Computed values

Y2ZnS4 in Fd-3m by r2SCAN+rVV10 → computed band gap 1.0 eV
triclinic strontium metasilicate in P-1 by DFT-r2SCAN → computed band gap 5.2 eV
tetragonal scandium orthotantalate in I41md by DD-RSH-CAM with spin-orbit coupling → computed band gap 5.8 eV
hexagonal Ru3W in P-6m2 by DFT-r2SCAN → computed band gap 0.0 eV
CdGa6As4Se4 in P-42m by DD-r2SCANH with spin-orbit coupling → computed band gap 1.6 eV
orthorhombic SnAg3Ge4P6 in Fmm2 by DFT-HSE06 → computed band gap 0.7 eV
orthorhombic YTlO3 in Ibca by DFT-HSE06 → computed band gap 2.0 eV
Cu3GaTiSe4 in P-43m by DFT-HSE06 → computed band gap 2.2 eV
trigonal caesium hexafluorohafnate in P-3m1 by r2SCAN0 → computed band gap 10.9 eV
tetragonal silicon(IV) oxide in P4122 by DFT-r2SCAN → computed band gap 6.3 eV [measured: SiO2 (amorphous, fused silica): band gap 9.0 eV (298 K)]
monoclinic In7As5S3 in Cm by r2SCAN+rVV10 → computed band gap 0.6 eV
GaAl(BO3)2 in P2/c by DFT-HSE06 → computed band gap 5.8 eV
orthorhombic Zn2CdTeIBr3 in C2221 by DFT-r2SCAN → computed band gap 2.2 eV
triclinic Zn4Si8O23B2 in P1 by DFT-HSE06 → computed band gap 5.8 eV
LiAlAs2 in Pca21 by r2SCANh → computed band gap 1.4 eV
trigonal zirconium(IV) molybdate in P-31c by DFT-HSE06 → computed band gap 4.5 eV
NaCdSb in Pbca by DFT-r2SCAN → computed band gap 0.3 eV
rhombohedral ScCu2YO4 in R-3m by DFT-r2SCAN → computed band gap 2.6 eV
trigonal GaAsHI in P3m1 by r2SCAN+rVV10 → computed band gap 0.5 eV
orthorhombic RuRb2As2 in Ibam by DFT-r2SCAN → computed band gap 0.0 eV
rhombohedral CrInO3 in R-3 by DFT-HSE06 → computed band gap 3.8 eV
Li2PbTeO6 in R3 by r2SCAN+rVV10 → computed band gap 1.7 eV
tetragonal InCuSi2P4 in I-42m by HSE06+D3 → computed band gap 1.0 eV
monoclinic TaCs3Sb8 in C2 by DFT-r2SCAN → computed band gap 1.6 eV
PdO2 in P-3m1 by DFT-HSE06 → computed band gap 2.4 eV
K2AgInSb2 in Ibam by r2SCAN+rVV10 → computed band gap 0.0 eV
trigonal trifluorophosphine oxide in P-3m1 by DFT-HSE06 → computed band gap 8.0 eV
triclinic Cs5TlSc2B4O12 in P1 by DD-r2SCANH with spin-orbit coupling → computed band gap 6.3 eV
rhombohedral silicon monophosphide in R3m by TASK → computed band gap 0.9 eV [measured: SiP (Cmc21): band gap 1.71 eV]
2H-copper aluminum dioxide in P63/mmc by DFT-HSE06 → computed band gap 3.5 eV